Simulation summary

## Li<sub>3</sub>Mn<sub>2</sub>AsTe<sub>2</sub> (space group P4/nmm)
r2SCAN+rVV10 results
calculated band gap: 1.20 eV

## Ce2Mg3Al7C8 (space group P3m1)
r2SCAN meta-GGA results
density: 4.18 g/cm³
energy above competing phases: 55 meV/atom
cohesive energy: 5.17 eV/atom
states at Fermi level: 0.21 per eV per atom

## Ca2LaAl3 (space group Cmcm)
DFT (PBE) results
magnetic moment: 0.00 μB per atom

## alpha-SrCr<sub>2</sub>O<sub>4</sub>
r2SCAN+rVV10 results
density: 4.91 g/cm³
cohesive energy: 5.70 eV/atom

## NiFe<sub>2</sub>S<sub>6</sub> (space group Pnnm)
r2SCAN+rVV10 results
density: 4.78 g/cm³
cohesive energy: 4.19 eV/atom

## K<sub>2</sub>PdCl<sub>5</sub> (space group P4/mmm), spin polarization neglected
r2SCAN+rVV10 results
formation energy: -1.52 eV per atom

## TiGe<sub>2</sub>O<sub>6</sub> (space group C2)
HSE06 hybrid DFT results
formation energy: -2.17 eV per atom

## KOs<sub>2</sub>O<sub>6</sub> (space group Amm2)
DFT (PBE) results
formation energy: -1.23 eV per atom

## AlF<sub>3</sub> (space group Cmmm)
r2SCAN meta-GGA results
volume: 11.8 Å³ per atom
experiment: AlF3 (R-3c): volume = 10.92 Å³/atom (diffraction)

## La2MnPdO6 (space group P21/c)
r2SCAN+U results
calculated band gap: 0.42 eV

## Ba3AuO2I3 (space group R32)
DFT (PBE) results
density: 5.29 g/cm³
energy above competing phases: 49 meV/atom
cohesive energy: 3.96 eV/atom

## Sc<sub>6</sub>Be<sub>7</sub>Si<sub>5</sub> (space group P-62m)
DFT (PBE) results
formation energy: -0.51 eV per atom